cubic Cu1 N1 V3 (Pm-3m), on the lattice of Co3CuN | PBEsol | bulk elastic modulus 413 GPa
Ni5In2Bi (I4/mmm) | PET-OMat-S (machine-learned potential) | elastic tensor component C44 60.39 GPa | Poisson's ratio (Voigt–Reuss–Hill average) 0.382
tetragonal C2 Fe2 La1 (I4/mmm) | PET-OMat-S (machine-learned potential) | formation energy per atom -0.3 eV per atom
orthorhombic niobium digermanide (Pnma) | PBEsol | Debye temperature (elastic) 436.1 K
monoclinic Mo1 Se1 Te1 (Cm), -1.5% biaxial strain in the (100) plane, other dimensions held | LDA | reciprocal of the direction-averaged inverse hole effective mass 1.315 mₑ | strain energy 6.468 meV atom⁻¹ | average in-plane stress (tensile positive) -3.199 GPa
rhombohedral Co1 F6 Ir1 (R-3) | HSE06 | magnetization M 0.5 μ_B/atom
PbO2 (I41/amd) | MACE-MPA-0 (machine-learned potential) | V/N 17 Å^3/atom; vs experimental value: PbO2 (P42/mnm): volume = 13.88 Å³/atom (diffraction)
Hf3NbC2Si2 (P-6m2) | PET-MAD-S 1.6 (machine-learned potential) | polycrystalline transverse sound velocity 3.077 km s⁻¹ | Debye temperature (elastic) 411.9 K